Calculations on o-hafnium oxide in Pca2₁ (-4.5% uniaxial strain along [001]) with G0W0+BSE yield an index of refraction at 589 nm (excitons included) of 2.250. Experiment gives unstrained HfO2 (phase not stated) a refractive index of 1.95 (infrared).
Calculations on BeZn₂Se₃ in Imm2 with HSE06+BSE yield an index of refraction at 589 nm (excitons included) of 2.797. Experiment gives BeZn2Se3 (alloy, F-43m) a refractive index of 2.4187 (ellipsometry in the visible).
With HSE06+BSE, we obtain for delafossite LuAgO₂ an index of refraction at 589 nm (excitons included) of 2.332.
Calculations on fluorite-type strontium chloride in Fm3̄m with G0W0+BSE yield an index of refraction at 589 nm (excitons included) of 1.775. Experimentally, SrCl2 (Fm-3m) has a refractive index of 1.65 (at 589 nm).
With HSE06+BSE, we obtain for rock-salt barium oxide an index of refraction at 589 nm (excitons included) of 2.133. Experimentally, it has a refractive index of 1.98 (at 589.3 nm, 293 K).
Calculations on LiLa₂CuO₂Se₂ in P4̄m2 with HSE06+BSE yield an index of refraction at 589 nm (excitons included) of 2.647.
With HSE06+BSE, we obtain for K₂LaYO₄ in P2/m an index of refraction at 589 nm (excitons included) of 1.985.
Calculations on K2ScInO4 in P2/m (on the lattice of K2TlInO4) with G0W0+BSE yield an index of refraction at 589 nm (excitons included) of 1.976.
Calculations on SrClBr in R3̄m (-0.5% biaxial strain in the (11-20) plane) with HSE06+BSE yield an index of refraction at 589 nm (excitons included) of 1.916.
Calculations on CdSiO3 in R-3 with G0W0+BSE yield an index of refraction at 589 nm (excitons included) of 1.900. Experimentally, CdSiO3 (orthorhombic) has a refractive index of 1.739 (at 589 nm, single value listed).
With HSE06+BSE, we obtain for RaSr₂Se₃ in P3̄m1 (-1% biaxial strain in the (11-20) plane) an index of refraction at 589 nm (excitons included) of 2.571.
With G0W0+BSE, we obtain for In₃AlO₆ in P6̄m2 an index of refraction at 589 nm (excitons included) of 1.986.
With HSE06+BSE, we obtain for CdAlNO in Pmc21 (on the lattice of ZnAlNO) an index of refraction at 589 nm (excitons included) of 2.248.
Calculations on Sr₂SSe in R3̄m with HSE06+BSE yield an index of refraction at 589 nm (excitons included) of 2.437.
Calculations on β-TaNO in P2₁/c with HSE06+BSE yield an index of refraction at 589 nm (excitons included) of 2.946.
With HSE06+BSE, we obtain for c-boron nitride (+2.4% uniaxial strain along [111]) an index of refraction at 589 nm (excitons included) of 2.248. Experimentally, unstrained BN (zincblende, F-43m) has a refractive index of 2.117 (nominally at 540-590 nm).